Calculated properties

When the (111) surface plane of Cu3Au-type Pt3In is calculated with learned potential, on a structure that it relaxed and DFT didn't, the ΔE_ads of COOH (ML potential for both geometry optimisation and energy) is -0.95 eV, the ΔE_ads of HCOO (ML potential for both geometry optimisation and energy) is -0.74 eV and the ΔE_ads(COOH) − ΔE_ads(HCOO) (MLIP energies, MLIP-optimized structure) is -0.21 eV.
When RbCaSb in P4/nmm is calculated with r²SCAN+rVV10, the E_f is -0.99 eV/atom.
We ran HSE06 on vacancy-ordered double perovskite cesium hexabromoplatinate and found that its calculated smallest valence-to-conduction band separation at the same k-point is 2.28 eV. Experiment gives it an optical gap of 1.88 eV (powder).
We ran r²SCAN+rVV10 on SbO(AsO4) in Pnma and found that its calculated Eg is 2.22 eV.